Simulation summary

1. cubic Li<sub>2</sub>NiGe (F-43m, #216): r²SCAN average volume per atom 12.1 Å^3/atom
2. TaVAuC (P-3m1): r²SCAN average volume per atom 13.8 Å^3/atom
3. cubic FeCo<sub>7</sub>Si<sub>16</sub> (Fm-3m, #225): r²SCAN average volume per atom 12.5 Å^3/atom
4. h-BN-type ZnO (P63/mmc): LDA average volume per atom 10.9 Å^3/atom [measured: ZnO (P63mc): volume 11.90 Å³/atom (293 K, diffraction)]